## PdS2 [Pnnm], +1.2% biaxial strain in the (100) plane
r²SCAN results
volume per atom: 17.9 Å^3/atom
lab value: unstrained PdS2 (Pbca): volume = 18.99 Å³/atom (diffraction)

## AgAuCl4 [C2/m], uniaxial strain ∥ [001]: +3%
rev-vdW-DF2 results
volume per atom: 26.6 Å^3/atom
lab value: unstrained AgAuCl4 (C2/c): volume = 24.88 Å³/atom (diffraction)

## Pt2PdSe6 [P-31m], P-31m chemical order, 33% hetero-pairs
OFR2 results
remark: doubtful: it includes the strain energy of another functional's geometry
formation energy per atom: -0.40 eV per atom

## Ta5AgIn4 [P4/mmm]
PET-OMat-S (machine-learned potential) results
C11: 285.0 GPa
C12: 39.57 GPa
C13: 102.0 GPa
C33: 182.6 GPa
C44: 72.19 GPa

## Ti4N3O [Cmmm]
HSE12s results
volume per atom: 9.3 Å^3/atom

## HfCdMg2 [P4/mmm]
GGA-PBEsol results
theoretical density: 6.896 g/cm³
average nearest-neighbour interatomic distance: 3.016 Å
lattice parameter along the a axis: 4.265 Å
cell parameter along the c axis: 4.493 Å
average nearest-neighbor distance at the 12-coordinate Hf site: 3.071 Å

## C26H8I2F14N2O4 [P-1]
DFT-LDA results
remark: doubtful
electron effective mass m*: 1.20 m₀

## C9H7Sb3 [P-1]
DFT-LDA results
remark: doubtful: it includes the strain energy of another functional's geometry
formation energy per atom: 0.39 eV per atom